Calculated properties

compound; symmetry; case; theory; volume per atom [Å3/atom]; measured
C18H4F4N4S4; P-1; at 3 GPa; PET-MAD-S 1.6+D3(BJ) (machine-learned potential); 10.4; C18H4F4N4S4 (P-1) at ambient pressure: volume = 12.15 Å³/atom (93 K, diffraction)
Kr; #194; under 8 GPa pressure; rVV10; 28.4; -